DFT results

| Crystal | Symmetry | System | Theory | Result | observed |
|---|---|---|---|---|---|
| MoN (molybdenum mononitride) | P6_3/mmc, no. 194 | - | PET-OMat-S (machine-learned potential) | bulk modulus B 356 GPa | MoN (P63mc): bulk modulus = 345 GPa (powder, synchrotron X-ray diffraction in a diamond anvil cell) |
| Sr2CrGeO6 | Fm-3m | on the lattice of Sr2CrSnO6 | DFT (PBEsol) | magnetic moment per atom 0.2 μB/atom | - |
| Li3Ag3Sn2 | Pmm2 | -3% biaxial strain in the (001) plane | DFT (PBE) | longest Li bond length in the first coordination shell 3.061 Å; ε⊥ (normal to the (001) plane) 2.866 % | - |
| Nb3GeS4O | P-6m2 | - | DFT (PBEsol) | DOS near EF (about ±0.2 eV) 0.456 states/eV per atom | - |
| Cd2AsBr | P3m1, no. 156 | - | DFT (LDA) | average volume per atom 29 Å^3/atom | - |
| zinc-blende ZnS | - | - | AM05 | computed VBM–CBM gap 2.2 eV | band gap = 3.6 eV (β, 0 K) |
| ordered Hf0.5Ti0.5NbCN | P3m1, no. 156 | - | MS2 | DOS near EF (about ±0.2 eV) 0.222 states/eV per atom | - |
| YSc2InN4 | Pmm2, no. 25 | -2% biaxial strain in the (001) plane | DFT (r2SCAN) | longest In bond length in the first coordination shell 2.425 Å; ε⊥ (normal to the (001) plane) 1.167 % | - |